Simulation summary

WTaSTe₃ in P3m1 by DFT-PBEsol => density of states within about 0.2 eV of the Fermi level 0.725 states/eV per atom
AgBiNCl in R3m by rev-vdW-DF2 => density 7.756 g/cm³, mean distance to the nearest neighbour 2.521 Å, lattice constant a 3.637 Å, lattice constant c 20.54 Å, mean distance from the Ag site to its 6 nearest neighbours 2.700 Å
TiV₂NbO₈ in Cmm2 by DFT-PBEsol => density of states within about 0.4 eV of the Fermi level 0.384 states/eV per atom, spin polarisation near the Fermi level 82.58 %, largest spin moment on one atom 1.373 μB
ilmenite-type SnMnO3 in R-3, at 7.5 GPa by revPBE => largest spin moment on one atom 4.516 μB
ZrMoN₂ in R3̄m by LDA (VWN) => density of states within about 0.2 eV of the Fermi level 0.546 states/eV per atom, mean Fermi velocity 4.791 10⁵ m/s
TaVO₅ in I4mm by PET-OMat-S (machine-learned potential) => volume 17.6 Å³/atom; vs experimental value: TaVO5 (Pnma): volume = 16.19 Å³/atom (diffraction)
In2Ga3AlN6 in P3m1 by DFT-PBE => volume 13.0 Å³/atom
titanium disilicide (TiSi₂) in Fm3̄m by DFT-PBE => density 3.284 g/cm³, mean distance to the nearest neighbour 2.576 Å, lattice constant a 5.948 Å, mean distance from the Ti site to its 8 nearest neighbours 2.576 Å; vs experimental value: TiSi2 (Fddd): density = 4.043 g/cm³
MoC in F-43m by DFT (LDA) => density of states within about 0.2 eV of the Fermi level 0.585 states/eV per atom, mean Fermi velocity 3.873 10⁵ m/s
Na2HOI in Pnma by DFT-PBEsol => elastic Debye temperature 162.1 K
molybdenum(IV) sulfide (MoS₂), nanosheet, uniaxial ε = +0.75% along the shortest lattice translation by revPBE => energy relative to the unstrained cell 0.558 meV/atom, uniaxial stress, positive in tension 0.877 N/m
Hg₄MgSeTe₄ in I4̄, under uniaxial strain of +0.75% in the [110] direction by r2SCANh => calculated band gap 0.49 eV
ordered Hf₀.₅Zr₀.₅Se₅, nanosheet, under an in-plane biaxial strain of +1% by DFT (LDA) => mean distance to the nearest neighbour 2.537 Å, height between the outermost atoms 5.007 Å, shortest distance from Hf to its first shell of neighbours 2.681 Å, longest distance from Hf to its first shell of neighbours 2.712 Å
ScTlS₂ in P6₃/mmc by DFT (LDA) => hole mass (harmonic mean over directions) 0.293 m_e
In2GaYN4 in Pm, -1% uniaxial strain along [001] by TASK => hole mass (harmonic mean over directions) 1.819 m_e
A15 V3Ga in Pm-3n, +3.38% shear strain between [110] and [001] by DFT-PBEsol => density of states within about 0.2 eV of the Fermi level 1.751 states/eV per atom, energy relative to the unstrained cell 0.707 meV/atom, shear stress 0.641 GPa
W3MoO12 in Amm2 by PET-MAD-S 1.6 (machine-learned potential) => lowest optical phonon at the zone centre (negative if imaginary) -153.2 cm⁻¹
NaAuC2N2 in R-3, +1% biaxial strain in the (0001) plane by DFT-r2SCAN => volume 17.5 Å³/atom
TaW2 in I4/mmm by DFT-PBEsol => volume 16.3 Å³/atom
divanadium nitride (V₂N) in P3̄m1 by DFT (LDA) (remark: without LO-TO splitting) => highest zone-center phonon frequency 653 cm-1
MgCd₂HgTe₄ in Cm by WC => mean electron effective mass 0.07 m_e
Cu₃SbS₃ in R3c by DFT-PBEsol => formation energy -0.21 eV/atom; vs experimental value: Cu3SbS3 (P21/c): formation enthalpy = -189.3 kJ/mol (powder, 298 K, EMF with solid electrolyte)
CsRbGe₂I₆ in Pm by PBE0 => calculated smallest direct gap 3.725 eV
Cs₂TlGaCl₆ in Fm3̄m by DFT-PBE => formation energy -1.54 eV/atom